When BaMnSb₂ [I4/mmm] is calculated with DFT (PBEsol), the average volume per atom is 29 A^3/atom. In experiments on BaMnSb2 (I4/mmm), the volume is 31.22 Å³/atom (diffraction).

When WHfSe₂Te₂ [P6̄m2] (+1% axial strain in the [112̄0] direction) is calculated with PBE+D3(BJ), the density of states within about 0.2 eV of the Fermi energy is 0.576 states/eV per atom, the strain energy per atom is 0.021 meV atom⁻¹ and the σ_uniaxial (tensile > 0) is 0.105 GPa.

We ran DFT (PBEsol) on Mg2HgSeTe2 [I-4m2] and found that its elastic constant C13 is 35.74 GPa, its elastic constant C33 is 44.41 GPa, its elastic constant C44 is 19.03 GPa, its Poisson's ratio from the Hill-averaged bulk and shear moduli is 0.354, its polycrystalline P-wave velocity is 3.368 km s⁻¹ and its transverse wave speed cT in a polycrystalline solid is 1.601 km s⁻¹.

We ran DFT (PBEsol) on MoSiC₂ [P6₃mc] ((0001) biaxial strain, ε = +2%) and found that its average volume per atom is 12 A^3/atom.

When LiZnP [F-43m] is calculated with DFT (PBEsol), the εs is 15. Experimentally, it has a static permittivity of 9.6 (zincblende).

We ran MS2 on a freestanding sheet of PbBi₂Te₄ and found that its E_vac − E_VBM is 5.4 eV.

We ran TPSS on ScTaBO [P6̄m2] (remark: doubtful: it includes the strain energy of another functional's geometry) and found that its ΔHf is -1.2 eV atom⁻¹.

When ScAgC₂ [P4/nmm] is calculated with PW91, the average volume per atom is 13 A^3/atom.

We ran MACE-MPA-0 (machine-learned potential) on Ba₂BiNbO₆ [Amm2] (remark: without LO-TO splitting) and found that its highest Γ-point phonon frequency is 705 cm-1.

We ran MACE-MPA-0 (machine-learned potential) on W₄Nb₃ [C2/m] and found that its average volume per atom is 17 A^3/atom.

When TaGeC2 [P3m1] (P3m1 order with 38% unlike pairs) is calculated with revPBE (remark: doubtful: it includes the strain energy of another functional's geometry), the energy relative to the P63mc ordering is -39.35 meV atom⁻¹.

When MgAg₂ [C2/m] is calculated with optB88-vdW, the average volume per atom is 19 A^3/atom.

When cubic Li₃Bi [Fm3̄m] ((001) biaxial strain, ε = +2.4%) is calculated with DFT (r2SCAN), the hole eff. mass (directional harmonic avg.) is 0.200 m0, the strain energy per atom is 2.378 meV atom⁻¹ and the average in-plane stress (tensile positive) is 0.863 GPa.

We ran DFT (PBEsol) on Sc₃Al₂N₅ [Immm] (+1% biaxial strain in (001), no Poisson relaxation) and found that its conduction-band effective mass is 0.31 m0.

When GeSnO2 [P21/m] is calculated with rev-vdW-DF2, the calculated lowest direct band-gap energy E_dir is 2.063 eV.

When ZrTa₃Nb₄N₈ [P3m1] (at 6 gigapascals) is calculated with MS2, the density of states within about 0.4 eV of the Fermi energy is 0.218 states/eV per atom.

We ran DFT (PBEsol) on InAlO₃ [C2/m] (+1.5% axial strain in the [001] direction) and found that its average volume per atom is 12 A^3/atom.

We ran DFT (PBEsol) on a sheet of SnO and found that its CBM depth below vacuum is 2.5 eV.

We ran PET-OMat-S (machine-learned potential) on H2PbFe2As2O10 [C2/m] (-1% biaxial strain in the (100) plane) and found that its strain energy per atom is 1.274 meV atom⁻¹ and its average in-plane stress (tensile positive) is -1.725 GPa.

When VTaCSi [R3m] (+2% uniaxial strain along [0001], other dimensions held) is calculated with DFT (LDA), the density of states within about 0.2 eV of the Fermi energy is 0.882 states/eV per atom, the mean Fermi velocity ⟨vF⟩ is 3.501 10⁵ m/s, the strain energy per atom is 4.353 meV atom⁻¹ and the σ_uniaxial (tensile > 0) is 5.790 GPa.

We ran DFT (PBEsol) on ScN [Fm3̄m] and found that its average volume per atom is 11 A^3/atom. When it is measured, the volume is 10.94 Å³/atom (diffraction).

When SrAl₂B₂S₇ [R32] is calculated with rSCAN, the average volume per atom is 27 A^3/atom.

When a freestanding sheet of TiSn₂S₃Se₃ (+1% uniaxial strain along the shortest lattice vector, other dimensions fixed) is calculated with PET-MAD-S 1.6+D3(BJ) (machine-learned potential), the strain energy per atom is 0.861 meV atom⁻¹ and the uniaxial stress as force per unit width (positive for tension) is 0.686 N/m.

When ZnHfO3 [R3c] is calculated with SevenNet-l3i5 (machine-learned potential), the elastic constant C44 is 70.02 GPa, the Poisson's ratio from the Hill-averaged bulk and shear moduli is 0.287, the polycrystalline P-wave velocity is 5.457 km s⁻¹, the transverse wave speed cT in a polycrystalline solid is 2.981 km s⁻¹ and the Debye temperature from elastic constants is 433.6 K.

We ran SevenNet-l3i5 (machine-learned potential) on Ga₂InBAs₄ [Pm] ((001) biaxial strain, ε = +3.6%) and found that its strain energy per atom is 15.81 meV atom⁻¹ and its average in-plane stress (tensile positive) is 3.063 GPa.

We ran DFT (PBEsol) on Si₅C₄Ge [R3m] (at 5 gigapascals) (remark: doubtful: the cell's symmetry or starting geometry may have kept it from a lower structure) and found that its relative volume change is -0.167 %.

We ran r2SCAN+D3(BJ)-ATM on tetragonal LaNbO₄ (at 6 gigapascals) and found that its average volume per atom is 13 A^3/atom. Measurements on LaNbO4 (C2/c) at ambient pressure find a volume of 13.85 Å³/atom (diffraction).

When MgHgTe₂ [Fd3̄m] is calculated with PBEsol+D3(BJ) (remark: doubtful: it includes the strain energy of another functional's geometry), the energy relative to the P4/mmm ordering is 62.47 meV atom⁻¹.

We ran DFT (PBEsol) on antifluorite Mg₂C (-2.4% axial strain in the [001] direction) and found that its hole eff. mass (directional harmonic avg.) is 0.375 m0, its strain energy per atom is 7.139 meV atom⁻¹ and its σ_uniaxial (tensile > 0) is -7.242 GPa.

When Al₃As₂Sb [P2/m] is calculated with DFT (PBEsol), the ΔHf is -0.1 eV atom⁻¹.

When FePtNi6 [P4/mmm] is calculated with DFT (PBEsol), the ΔHf is -0.1 eV atom⁻¹.

We ran DFT (PBE) on Lu₂Ge₂O₅ [P3̄m1] and found that its conduction-band effective mass is 0.42 m0.